When LiOH (P4/nmm) is measured, the volume is 9.08 Å³/atom (diffraction). When anhydrous lithium hydroxide [P4/nmm] is calculated with SevenNet-l3i5+D3(BJ) (machine-learned potential), the cell volume per atom is 8 Å³/atom.

When InGa4As3Sb2 [Cm] is calculated with PET-OMAD-S (machine-learned potential), the cell volume per atom is 26 Å³/atom.

Experiment gives BN (F-43m) a volume of 5.91 Å³/atom (diffraction). When boron nitride [Fmm2] is calculated with rev-vdW-DF2, the cell volume per atom is 9 Å³/atom.

We ran DFT (PBE) on Sc2AlInN4 [Cmmm] and found that its cell volume per atom is 11 Å³/atom.